How well do first-principles methods describe Ag(C6H4N2)2(NO3) (C2)?

Volume: calculated: r²SCAN+D3(BJ) 10.66 Å³/atom; HSE06+D3(BJ) 11.05 Å³/atom; CHGNet 0.3.0+D3(BJ) (machine-learned potential) 10.79 Å³/atom; rVV10 10.81 Å³/atom; r²SCAN+rVV10 10.51 Å³/atom; r²SCAN+D3(BJ)-ATM 10.76 Å³/atom; PET-OMat-S+D3(BJ) (machine-learned potential) 10.79 Å³/atom; HSE06+D3 11.21 Å³/atom | lab: 11.46 Å³/atom (293 K, diffraction)